CoZrGe (Pnma, no. 62), -2% [010] uniaxial strain by HISS -> electronic DOS in a window of about ±0.4 eV centered on the Fermi energy 0.456 states/eV per atom
W<sub>3</sub>VSe<sub>8</sub> (Pmm2, no. 25), -1% isotropic strain within the (010) plane by HSE06+D3(BJ) -> electronic DOS in a window of about ±0.4 eV centered on the Fermi energy 0.171 states/eV per atom
TaNb2MoCo8 (P3m1), at 2.5 GPa by rev-vdW-DF2 -> electronic DOS in a window of about ±0.4 eV centered on the Fermi energy 1.504 states/eV per atom, spin polarization near the Fermi level -1.99 %, maximum spin magnetic moment on a single atom 0.183 μB
InB<sub>2</sub>N<sub>3</sub> (P-6m2, no. 187) by r2SCAN+rVV10 -> electronic DOS in a window of about ±0.4 eV centered on the Fermi energy 0.307 states/eV per atom
ordered FeS<sub>0.5</sub>Te<sub>0.125</sub>Se<sub>0.375</sub> (I4mm, no. 107), +3.6% [100] uniaxial strain by mBEEF -> electronic DOS in a window of about ±0.4 eV centered on the Fermi energy 0.580 states/eV per atom
mu-Co<sub>7</sub>Mo<sub>6</sub>, +2.4% [0001] uniaxial strain by v2-sregTM -> electronic DOS in a window of about ±0.4 eV centered on the Fermi energy 1.278 states/eV per atom, spin polarization near the Fermi level -11.47 %, maximum spin magnetic moment on a single atom 1.361 μB
V<sub>4</sub>Ag<sub>3</sub>CuO<sub>12</sub> (Immm, no. 71), -1.5% isotropic strain within the (001) plane by r2SCAN meta-GGA (remark: doubtful: the average over energy may be far from the value at the Fermi level itself, and can even change the other way) -> electronic DOS in a window of about ±0.4 eV centered on the Fermi energy 0.320 states/eV per atom
CoPtNi3Al5 (P4mm), P4mm order with 9% unlike pairs by r2SCAN meta-GGA -> electronic DOS in a window of about ±0.4 eV centered on the Fermi energy 0.393 states/eV per atom, spin polarization near the Fermi level 2.65 %, maximum spin magnetic moment on a single atom 0.857 μB, E − E(P4mm order, 18% unlike pairs) -11.38 meV/atom
ScPtCo2 (P4/mmm), spins parallel by HISS -> electronic DOS in a window of about ±0.4 eV centered on the Fermi energy 0.280 states/eV per atom, spin polarization near the Fermi level -66.44 %, maximum spin magnetic moment on a single atom 1.718 μB
Co2FeSi (P4/mmm) by DFT (PBEsol) -> electronic DOS in a window of about ±0.4 eV centered on the Fermi energy 0.703 states/eV per atom, spin polarization near the Fermi level -30.83 %, maximum spin magnetic moment on a single atom 2.665 μB, total-energy difference E − E(ordered Fm-3m) 55.38 meV/atom; vs observed: Co2FeSi (L2_1 full Heusler, Fm-3m): ordered moment 2.6 μB (for Fe, 300 K, XMCD at L2)
Nb2MoSe8 (C2/m) by vdW-DF3-opt1 -> electronic DOS in a window of about ±0.4 eV centered on the Fermi energy 0.575 states/eV per atom
Lu<sub>2</sub>AsTe (P6<sub>3</sub>/mmc, no. 194) by HSE06 hybrid DFT -> electronic DOS in a window of about ±0.4 eV centered on the Fermi energy 0.336 states/eV per atom
TaW2ReS8 (Cm), +2% uniaxial strain along [001] by r2SCAN-L -> electronic DOS in a window of about ±0.4 eV centered on the Fermi energy 0.360 states/eV per atom
AgNi (Pmma, no. 51), ferromagnetic configuration by optB88-vdW -> electronic DOS in a window of about ±0.4 eV centered on the Fermi energy 1.496 states/eV per atom, spin polarization near the Fermi level -24.39 %, maximum spin magnetic moment on a single atom 0.245 μB
Zn<sub>17</sub>Y<sub>2</sub> (R-3m, no. 166), +2.4% isotropic strain within the (0001) plane by revTPSS -> electronic DOS in a window of about ±0.4 eV centered on the Fermi energy 0.259 states/eV per atom
RuPuB<sub>4</sub> (Cmmm, no. 65), +3% [010] uniaxial strain by r2SCAN meta-GGA (remark: not the ground state) -> electronic DOS in a window of about ±0.4 eV centered on the Fermi energy 0.405 states/eV per atom, spin polarization near the Fermi level 50.84 %, maximum spin magnetic moment on a single atom 4.729 μB, strain energy 12.41 meV/atom, applied uniaxial stress (σ > 0 for tension) 12.92 GPa